DFT results

trigonal Zr2Ni4ZnAl (P-3m1, trigonal) by optB88-vdW => volume 15 Å³ per atom
tetragonal CaFeNiSi2 (I-4m2, tetragonal), -1% biaxial strain in the (001) plane by PBEsol+DMFT => computed band gap 0.0 eV
B1 InP by PBEsol => energy of formation 0.0 eV per atom [experiment: InP (F-43m): formation enthalpy = -88.7 kJ/mol, or -0.46 eV/atom (298 K)]
rock-salt HgSe by HSE06 => density of states within about 0.2 eV of the Fermi level 0.400 states/eV per atom, mean Fermi velocity 6.629 10⁵ m/s
tetragonal CaTeO4 (I41/a, tetragonal) by PBEsol => mean electron mass 0.41 electron masses
monoclinic CaMg5AlGa (C2/c, monoclinic) by LDA => energy of formation -0.1 eV per atom
cubic Pt7Pd (Fm-3m, cubic) by PBEsol => volume 15 Å³ per atom
trigonal SiSn (P3m1, trigonal) by revTPSS => computed band gap 0.4 eV
hexagonal TiO2 (P63/mmc, hexagonal) by WC => volume 24 Å³ per atom [experiment: TiO2 (P42/mnm): volume = 10.40 Å³/atom (diffraction)]
C4H6O2Se2 (P-1), on the lattice of C4H6O2S2 by HSE06+D3 => computed smallest direct gap 2.862 eV
W3MoO12 (Pmmm) by r2SCAN => volume 14 Å³ per atom
monoclinic Lu2Bi4O9 (C2/m, monoclinic) by revTPSS => computed band gap 1.2 eV
tetragonal Mn5B2Sn (I4/mcm, tetragonal) by PBEsol+DMFT => largest lasting moment of a d shell in the paramagnet 1.554 μB, largest instantaneous moment of a d shell 2.386 μB
rhombohedral Sc4PdPt2Ga (R-3m, rhombohedral), +1.5% uniaxial strain along [0001], other dimensions held by r2SCAN => density of states within about 0.2 eV of the Fermi level 0.518 states/eV per atom, energy relative to the unstrained cell 2.420 meV/atom, uniaxial stress, positive in tension 2.841 GPa
SiC (P3m1) by PBEsol => volume 10 Å³ per atom [experiment: SiC (24-layer polytype, R3m): volume = 10.37 Å³/atom (diffraction)]
VRuCoNi (Pmmm) by PBEsol+SOC => computed band gap 0.0 eV